First-principles data

## HgSO4 (mercuric sulfate) (space group #216)
MACE-MPA-0 (machine-learned potential) results
volume per atom: 26 Å^3/atom
lab value: HgSO4 (Pmn21): volume = 12.59 Å³/atom (diffraction)

## zinc blende Si0.5Ge0.5, -0.8% biaxial strain in the (110) plane
PBEsol results
D_calc: 3.986 g/cm3
average distance from each atom to its closest neighbor: 2.384 Å
distance from germanium to the closest atom in its first coordination shell: 2.384 Å
longest Ge bond length in the first coordination shell: 2.393 Å
out-of-plane strain ε⊥ for the (110) orientation: 0.393 %